When Ti3PtSi4 (Pm) is calculated with MACE-MPA-0 (machine-learned potential), the volume is 14.6 Å³/atom.

We ran PET-OMat-S (machine-learned potential) on GST124 (I-4m2) (at p = 2 GPa) and found that its volume is 31.0 Å³/atom.

We ran DFT-r2SCAN on delafossite copper indium oxide (R-3m) and found that its electron effective mass is 0.49 m_e.

When fcc iridium is calculated with revPBE, the elastic constant C44 is 252.2 GPa, the Poisson's ratio (Hill average) is 0.235, the longitudinal speed of sound in a polycrystal is 5.353 km/s, the transverse speed of sound in a polycrystal is 3.149 km/s and the elastic Debye temperature is 425.4 K. As measured, it has a C44 of 270 GPa (0 K), a Poisson's ratio of 0.26 (fcc, 298 K, annealed), a longitudinal speed of sound of 5.38 km/s (298 K), a transverse speed of sound of 3.14 km/s (cubic, 0 K) and a Debye temperature of 420 K (calorimetric, limit T to 0 K).

We ran MACE-MPA-0 (machine-learned potential) on CoSi (Pnma) and found that its formation energy is -0.52 eV/atom. As measured, CoSi (FeSi type, P213) has a formation enthalpy of -24 kcal/mol.

We ran DFT-PBE on Re2FeCu (Pmm2) (-3.6% uniaxial strain along [001], other dimensions held) and found that its density of states within about 0.2 eV of the Fermi level is 0.757 states/eV per atom, its mean Fermi velocity is 3.789 10⁵ m/s, its spin polarisation near the Fermi level is -5.23 %, its largest spin moment on one atom is 1.510 μB, its energy relative to the unstrained cell is 26.11 meV/atom and its uniaxial stress, positive in tension is -18.06 GPa.

When Ti2ZrBa3O9 (P4mm) (at p = 15 GPa) is calculated with vdW-DF2, the hole mass (harmonic mean over directions) is 1.213 m_e.

When AlKRb2F6 (Fm-3m) is calculated with optB88-vdW, the electron effective mass is 0.49 m_e.

We ran PET-OMat-S+D3(BJ) (machine-learned potential) on Ga5In3Te3Se5 (P3m1) (-3% equibiaxial strain in (0001)) and found that its energy relative to the unstrained cell is 13.06 meV/atom and its mean in-plane stress, positive in tension is -2.562 GPa.

When Zr2SrBaO6 (Amm2) (uniaxial strain ε = +2.4% along [001]) is calculated with SevenNet-0 (machine-learned potential), the volume is 15.3 Å³/atom.

We ran HSE06@PBE on alpha-cesium lead tribromide (+2% strain along the [110] axis, no transverse cell relaxation) and found that its calculated smallest direct gap is 2.031 eV.

When MnHgS2 (Cm) (-0.8% equibiaxial strain in (001)) is calculated with DFT-PBE, the largest spin moment on one atom is 4.146 μB, the energy relative to the unstrained cell is 0.857 meV/atom and the mean in-plane stress, positive in tension is -0.634 GPa.